DFT results

Formula	Space group	Case	measured	Functional	Remark	Result
moganite (SiO2)	C2/c	(001) surface, 13.7 Å film	bulk SiO2 (P42/mnm): optical gap = 8.75 eV (single crystal, 290 K, optical absorption threshold)	HSE06@PBE	-	calculated direct gap E_g,dir 3.946 eV
Li4Ag2InBi	R3m	neutral antisite Li on the Ag sublattice (next to 1 Bi, 3 In and 10 Li), cell size N_atoms = 32	-	GGA-PBE	-	N(E) within ~0.4 eV of E_F 0.261 states/eV per atom
TiGeO4(010) surface	Cmmm	slab thickness = 9.6 Å	-	r²SCAN	-	surface formation energy 1.27 J/m2
HfZrTi2N2	Cmmm	-	-	GGA-PBEsol	without LO-TO splitting	ω_max(Γ) 606 1/cm
VSnS4	P2/m	-	-	DFT-LDA	-	magnetic moment per atom 0.08 μ_B/atom
Cd2Al3GaSe8	C2	-	-	DFT-LDA	-	reciprocal of the direction-averaged inverse hole effective mass 0.391 m_e
Ru2CuAl(100) surface	Pmn21	slab thickness = 4.3 Å	-	GGA-PBE	doubtful: it includes the strain energy of another functional's geometry	surface formation energy 1.52 J/m2
marcasite-type FeP2(010) surface	-	slab thickness = 16.9 Å	-	HSEsol	doubtful	conduction band minimum below the vacuum level 4.89 eV
ScTiN2	P4/mmm	-	-	GGA-PBEsol	-	N(E) within ~0.4 eV of E_F 0.281 states/eV per atom; TiN–ScN mixing energy (Fm-3m endmembers as reference) 29.04 meV per atom
TiCu	-	slab cut parallel to the (11-20) plane, thickness ~8 Å, Nb replacing the outermost Ti atoms	-	GGA-PBE	-	N(E) within ~0.2 eV of E_F 1.070 states/eV per atom
TiMo	Cmmm	-	-	GGA-PBE	-	formation energy per atom -0.08 eV/atom
SiGe	Ama2	(010) surface, 22.2 Å film, hydrogen-capped	-	GGA-PBE	-	conduction band minimum below the vacuum level 3.86 eV
Ti3N2(0001) surface	R-3c	slab thickness = 4.8 Å	-	r²SCAN	-	N(E) within ~0.2 eV of E_F 0.883 states/eV per atom
In2PAs(11-20) surface	R3m	slab thickness = 4.3 Å	-	r²SCAN	-	conduction band minimum below the vacuum level 3.49 eV
HfNbC2	R-3m	(11-20) surface, 6.4 Å film	-	GGA-PBE	-	work function Φ 3.64 eV
Mo2S3Te	Cm	-	-	rev-vdW-DF2	-	electron band mass 0.62 m_e
WMoS4	R3m	neutral S vacancy (site 3 of 4), 24-atom cell	-	PBE+D3(BJ)	-	mean outward relaxation of the nearest neighbours around the defect -0.039 Å; maximum host-atom displacement 0.050 Å
Au	-	slab cut parallel to the (111) plane, thickness ~12 Å, Pt replacing the outermost Au atoms	-	GGA-PBE	-	work function Φ 5.86 eV
In2GeCl3I3	R3m	-	-	PET-OMat-S (machine-learned potential)	-	V/N 37.5 Å³/atom
chalcopyrite MgSiN2(110) surface	-	slab thickness = 8.1 Å	-	GGA-PBEsol	-	ionization energy 5.35 eV
rock-salt NaH(110) surface	-	slab thickness = 6.8 Å	-	GGA-PBE	-	surface formation energy 0.46 J/m2
W2GeSi3	Amm2	(010) surface, 9.2 Å film	-	GGA-PBE	-	surface formation energy 2.06 J/m2
Ti3SnSi4S16	I-4m2	-	-	PBE+D3(BJ)	doubtful	mean high-frequency relative permittivity 6.765
CaSiGe	R3m	-	-	PET-OMat-S (machine-learned potential)	-	bulk elastic modulus 53 GPa